formula  symmetry  system  method  remark  V/N [Å3/atom]  measured
Rb2CuAgZn2Se4  C2/m  -  HISS  -  27.5  -
ZnInAs2  P2/m, #10  -  HSE06 hybrid DFT  -  21.7  -
Al3Ta  Pm-3m, #221  -  r2SCAN meta-GGA  -  15.7  Al3Ta (I4/mmm): volume 15.75 Å³/atom (293 K, diffraction)
Ti2CoAl3  R-3m  at 8 GPa  EAM (force field)  doubtful: it relaxed to a cell whose proportions differ from the given one's by over 8%  14.8  -
Pb5CuY  P4/mmm, #123  -  r2SCAN meta-GGA  -  27.5  -
RhAs2  P21/c, #14  -  DFT (PBEsol)  -  17.2  -
Zn2Cd2MgSe5  Imm2, #44  -  r2SCAN meta-GGA  -  25.8  -
InTlSeCl6  I-4, #82  [001] axis strained uniaxially by -0.8%  DFT-LDA  -  24.0  -
HYSe2  R3m, #160  -  PET-OMat-S (machine-learned potential)  -  26.4  -
Sb4Se4I3Cl  Cm, #8  -  rVV10  -  32.7  -
Hg2PdY3  P-3m1, #164  -  HSE12s  -  24.3  -
Ag3FrS2  P-3m1, #164  -  r2SCAN meta-GGA  -  32.4  -
FrBiBr6  R-3  -  PBE0-1/3+SOC  -  40.3  -
Sr2Cd4AlInSi2  C2  -  PET-OMAD-S (machine-learned potential)  -  23.1  -
Nb4CN3  Amm2  -  r2SCAN meta-GGA  -  11.0  -
CoNbSi  F-43m, #216  -  M06-SX  -  14.3  -
Ir6Zn3Al2Ga  Immm  -  HSE06 hybrid DFT  -  13.5  -
Au2PdSn  R3m  -  PET-OMAD-S (machine-learned potential)  -  19.5  -
LaTaN2S  P4mm  -  vdW-DF-cx  -  17.6  -
CdPbS2  C2/m, #12  -  r2SCAN+rVV10  -  23.0  -
Al2Ga2As3Sb  Cmm2, #35  -  MN15  -  24.0  -
LiAgRh4  Pmmm, #47  -  HSE06 hybrid DFT  -  13.9  -
SrRuIrAs2  I-4m2  -  r2SCAN+SOC  -  20.2  -
Al2CS  P-4m2  -  DFT-LDA  -  14.8  -